First-principles data

1. M'-yttrium tantalate (P2/c), +2% uniaxial strain parallel to [001]: HSE06@PBE computed band gap 5.94 eV [expt.: YTaO4 (P2/c): optical gap = 5.1 eV (at an unstated temperature, from absorption and luminescence, on a powder)]
2. Pb7Bi4Se13 (C2/m): PET-OMAD-S (machine-learned potential) average volume per atom 28.6 A^3/atom [expt.: volume = 28.43 Å³/atom (100 K, diffraction)]
3. W2Mo2S5Se3, two-dimensional crystal, uniaxially strained in-plane by +1.2%, normal to a shortest lattice vector: MS2 (remark: doubtful) IP 5.47 eV
4. Rb2PdTe2 (Immm), +3% biaxial strain in the (001) plane: PET-OMat-S (machine-learned potential) average volume per atom 38.0 A^3/atom
5. TlCu4Se3 (P4/mmm), -3% uniaxial strain parallel to [001]: PET-OMAD-S (machine-learned potential) average volume per atom 18.5 A^3/atom
6. cuprite-type silver oxide: PBE+U GH 1.68 GPa, aggregate Young's modulus Y (VRH) 4.99 GPa, stiffness matrix element C11 73.18 GPa, stiffness matrix element C12 68.42 GPa, stiffness matrix element C44 1.32 GPa
7. LaYBr3Cl3 (P-6), +0.75% isotropic strain within the (0001) plane: LDA (remark: doubtful) hole effective mass (harmonic mean over directions) 0.998 m₀
8. β-Ge3N4 (P63/m), +1% biaxial strain in the (0001) plane: PBEsol (remark: doubtful) hole effective mass (harmonic mean over directions) 3.783 m₀
9. IrIn6Si2O8 (Fm-3m), constrained to the IrIn6Ge2O8 lattice: PBE ⟨dNN⟩ 2.006 angstrom, mean Si-site bond distance (CN = 4) 1.686 angstrom
10. NdVO3 (Pm-3m), constrained to the NdCrO3 lattice: r2SCAN+rVV10 DOS near EF (about ±0.2 eV) 1.447 states/eV per atom, electron spin polarization in an energy window around EF 99.66 %, maximum atom-resolved spin moment 3.083 μ_B
11. Cs2VO3 (Cmcm): PBE+U average volume per atom 20.3 A^3/atom
12. cubic rubidium lead bromide (Pm-3m): PBE hole effective mass (harmonic mean over directions) 0.174 m₀
13. HAlO2 (Pmn21): LAK computed minimum direct band gap 7.259 eV
14. PbZnSe2 (P-6m2): rev-vdW-DF2 average volume per atom 30.9 A^3/atom
15. Al3AsSb2 (I-4m2): LDA compression modulus 61 GPa
16. Ba2ZnMoO6 (Fm-3m), -2.25% biaxial strain in the (001) plane: MACE-MPA-0 (machine-learned potential) energy relative to the unstrained structure 5.978 meV per atom, mean in-plane stress σ∥ (positive = tensile) -3.354 GPa
17. CuGe3SSe3 (R3m): PBE formation energy -0.16 eV/atom
18. tetragonal lead titanate (P4mm): GW (G0W0 from PBE) computed minimum direct band gap 4.540 eV
19. mercuric oxide (P3121): MACE-MPA-0 (machine-learned potential) compression modulus 28 GPa [expt.: HgO (Pnma): bulk modulus = 44 GPa (powder, high-pressure X-ray diffraction)]
20. HfMoO5 (Pm), -0.75% isotropic strain within the (001) plane: PET-OMat-S+D3(BJ) (machine-learned potential) average volume per atom 13.4 A^3/atom
21. Ti2NiCu (P21/m): r2SCAN DOS near EF (about ±0.2 eV) 0.626 states/eV per atom
22. CsKHfF6 (P3m1), constrained to the CsRbHfF6 lattice: PBEsol ⟨dNN⟩ 2.199 angstrom, mean K-site bond distance (CN = 12) 3.168 angstrom
23. CoCdB2 (Amm2): LDA average volume per atom 10.5 A^3/atom
24. Al2SnO5 (Cmcm), -0.8% biaxial strain in the (001) plane: rigid-ion Morse (force field) energy relative to the unstrained structure 1.547 meV per atom, mean in-plane stress σ∥ (positive = tensile) -2.891 GPa
25. cadmium telluride, -1% uniaxial strain parallel to [111]: B3LYP computed minimum direct band gap 1.872 eV [expt.: unstrained CdTe (cubic, F-43m): band gap = 1.45 eV]
26. Na6Cl5Br (Cmmm), -1.5% isotropic strain within the (010) plane: rev-vdW-DF2 effective mass of electrons 0.38 m₀
27. HfZrTi2O8 (Pm), +0.75% uniaxial strain parallel to [010]: PET-OMat-S (machine-learned potential) average volume per atom 19.1 A^3/atom
28. In2GaAlS6 (R3): HSE06@PBE computed minimum direct band gap 1.794 eV
29. NaSbOSe (R3m): WC average volume per atom 19.5 A^3/atom
30. monoclinic zirconia, +2% uniaxial strain parallel to [010]: r2SCAN (remark: doubtful: it includes the strain energy of another functional's geometry) energy relative to the unstrained structure 2.441 meV per atom
31. FeCo3 (Cmmm): EAM (force field) average volume per atom 11.2 A^3/atom
32. lithium bismuthate (R3): PBEsol average volume per atom 12.6 A^3/atom